Computed values

Within DFT (LDA), Ta3Si5C8 (space group #156) is found to have a mean density of states in a window of roughly ±0.4 eV centred on E_F of 0.321 states/eV per atom.
Within DFT-r2SCAN, IrF4 (space group #43) (-0.5% (100) biaxial strain) is found to have an a-axis length of 9.293 Å, a b-axis length of 9.684 Å, a lattice parameter c of 5.638 Å, a crystal density of 7.023 g/cm³, a ⟨d_NN⟩ of 1.926 Å and a smallest first-neighbour distance of iridium of 1.873 Å. Measurements on IrF4 (Fdd2) find a = 9.25 Å (296 K, X-ray powder diffraction, on the paper's own axes).
SnB2Te4 (space group #97) was studied in vdW-DF-cx (remark: doubtful: it includes the strain energy of another functional's geometry), where its formation energy from the elements equals 0.17 eV per atom.
LN-type SnZnO3 (+0.75% (11-20) biaxial strain) was studied in BEEF-vdW, where its CBM effective mass equals 0.17 m0.
Pt12MnTi3 (space group #229) was studied in DFT-PBEsol, where its mean density of states in a window of roughly ±0.4 eV centred on E_F equals 0.496 states/eV per atom, its spin polarization near E_F equals 12.71 %, its arithmetic mean of the Voigt and Reuss shear moduli equals 117.9 GPa, its VRH-averaged elastic modulus E equals 307.4 GPa, its c11 equals 371.8 GPa and its c12 equals 205.2 GPa.
NbMo (space group Imm2) was studied in TPSS, where its mean density of states in a window of roughly ±0.2 eV centred on E_F equals 0.630 states/eV per atom.
Within DFT (LDA), AgF2H (space group #166) (+2% (0001) biaxial strain) is found to have a strain-induced change in total energy of 0.981 meV atom⁻¹ and a mean in-plane stress σ_∥ (positive = tensile) of 0.627 GPa.
Within PET-OMAD-S (machine-learned potential), a nanosheet of Sn2HfTe6 is found to have a formation energy from the elements of -0.29 eV per atom.